DFT results

Q: What does HISS give for Mo3GaC2 (space group No. 194)?
A: The theoretical band gap is 0.00 eV.

Task: estimate the PBEsol+SOC result for Cd6Co (space group No. 148).
Answer: theoretical band gap 0.00 eV

Task: estimate the OFR2 result for Pd5Zn3 (space group No. 65) ((010) plane strained biaxially by -3%).
Answer: theoretical band gap 0.00 eV

Task: estimate the LDA result for Mg2ScBiO6 (space group R3).
Answer: theoretical band gap 2.03 eV

Task: estimate the r²SCAN result for InAl5As3P3 (space group No. 156) (P = 6 GPa).
Answer: theoretical band gap 0.70 eV

Task: estimate the OFR2 result for Ta3Sc2S6 (space group No. 155).
Answer: theoretical band gap 0.00 eV

Q: What does HSE12s give for MnAgTl2Te4 (space group No. 121)?
A: The theoretical band gap is 0.00 eV.

Q: What does optB88-vdW give for Ta4FeCu3 (space group No. 123) (at the lattice parameters of Zr4FeCu3)?
A: The theoretical band gap is 0.00 eV.

Task: estimate the HSE06 result for Zr4PtCu (space group No. 97) (+2% biaxial (100) strain at constant perpendicular cell length).
Answer: theoretical band gap 0.00 eV

Task: estimate the PBEsol result for CSi5 (space group No. 13).
Answer: theoretical band gap 0.00 eV

Task: estimate the HSE06+D3(BJ) result for N (space group No. 136).
Answer: theoretical band gap 8.77 eV
Experimentally, N2 (Pa-3) has an optical gap of 8.5 eV (film, 6 K, VUV absorption).

Q: What does PBEsol give for NaYSSe (space group No. 160) ([0001], [1-100] shear strain component = +1.5%)?
A: The theoretical band gap is 1.81 eV.

Q: What does LDA give for CrSi (space group No. 14) (-2% uniaxial deformation along [100])?
A: The theoretical band gap is 0.00 eV.
In experiments on unstrained CrSi (P213), the band gap is 0 eV (metallic, no gap).

Task: estimate the HSE06 result for SrAgIn (space group P-62m).
Answer: theoretical band gap 0.00 eV

Task: estimate the HSE06+D3(BJ) result for Hf2SnS4Te2 (space group P3m1) (-2.4% biaxial strain in the (0001) plane).
Answer: theoretical band gap 0.00 eV

Q: What does r²SCAN give for BaCaGeS4 (space group P21/m)?
A: The theoretical band gap is 2.86 eV.